DFT results

mercuric molybdate [C2/c, no. 15]
functional: an optimally tuned hybrid with spin-orbit coupling
calculated bandgap: 3.85 eV

arsenopyrite-type iridium dinitride
functional: r2SCAN
theoretical density: 13.31 g/cm3
energy relative to competing phases: 323 meV per atom
atomization energy per atom: 5.26 eV atom⁻¹

indium orthoniobate [P2/c, no. 13]
functional: HSE06
remark: without LO-TO splitting
highest phonon wavenumber at q = 0 (without LO–TO splitting): 824 cm-1
lab value: highest zone-centre phonon = 817 cm⁻¹ (powder, Raman spectroscopy)

C40 HfSn₂, (11-20) slab
functional: r2SCAN
surface energy γ: 1.18 J m-2

rhombohedral Ir₃Te₈
functional: r2SCAN
photon-energy span of the optically clear window above the lowest-lying plasmon mode: 0.08 eV
hyperbolic window width ΔE: 0.14 eV
C*_ab: 1
L* value: 74.1
colour coordinate a*: 1
CIELAB yellow-blue coordinate b*: -1

Ca2GaSnN [P21/m]
functional: HSE06
V/N: 22.5 Å3/atom

LaPd₅ [P6/mmm, no. 191]
functional: PBEsol
calculated bandgap: 0.00 eV

LuFe₄B [P6/mmm, no. 191], (11-20) slab
functional: r2SCAN
surface energy γ: 2.37 J m-2

MgMnPF [P4/nmm, no. 129]
functional: r2SCAN
max. atomic moment: 3.39 Bohr magnetons
net magnetization: 0.00 T
lowest energy among non-FM spin configurations, referenced to FM: -323 meV per magnetic atom

Y₂PdSb₂ [P6₃mc, no. 186]
functional: r2SCAN
shear modulus: 40 GPa
Young's modulus E: 103 GPa

Ba₂Ta₅O₉ [P4/mmm, no. 123]
functional: the Boltzmann equation for a metal (on r²SCAN's electron-phonon coupling, with PBEsol's spin-orbit correction)
electron mean free path λ at 300 K (r2SCAN, with any SOC correction): 13.8 nm
phonon-limited electrical resistivity at 300 K: 24.14 μΩ-cm
r2SCAN resistivity of a square wire of width 8 nm at 300 K, including any spin-orbit correction: 38.9 μΩ-cm
electron Drude lifetime τ_D at T = 300 K from r2SCAN, with spin–orbit correction if any: 20.8 fs
resistivity anisotropy ρ_max/ρ_min (r2SCAN, with any spin-orbit correction): 11.55
phonon-limited resistivity at 300 K along the most conductive direction (r2SCAN, with any spin-orbit correction): 16.79 μΩ-cm

Cu₂BeGeTe₄ [I-4, no. 82]
functional: r²SCAN+rVV10
theoretical density: 5.92 g/cm3
energy relative to competing phases: 10 meV per atom
atomization energy per atom: 3.47 eV atom⁻¹

Zn₃BeTe₄ [P-43m, no. 215]
functional: a thermal average over PBEsol's bands (fitted to HSE06's, with spin-orbit coupling)
hole transport effective mass m*_σ from HSE06 bands: 0.502 m₀

tsumoite (bismuth monotelluride)
functional: r²SCAN+rVV10
heat of formation: -0.23 eV atom⁻¹
lab value: formation enthalpy = -34 kJ/mol (298 K, EMF of concentration cells)

Ba₃Zn₂P₄ [C2/m, no. 12]
functional: r²SCAN+rVV10
remark: without scattering by electrons
lattice thermal conductivity κ_a at 300 K from r2SCAN BTE calculations: 2.17 W/m·K
b-axis κ_l at T = 300 K obtained by solving the BTE with the r²SCAN functional: 2.76 W/m·K
phonon thermal conductivity along the c axis at 300 K from r2SCAN Boltzmann transport calculations: 1.97 W/m·K
isotope-pure κ_ph at T = 300 K, averaged over directions (BTE, r2SCAN): 2.35 W/m·K
lattice thermal conductivity along the most conductive direction at 300 K (BTE, r2SCAN): 2.76 W/m·K

Si₃As₄ [P-43m, no. 215]
functional: HSE06, on the structure from r²SCANh
high-frequency dielectric constant (HSE06): 12.60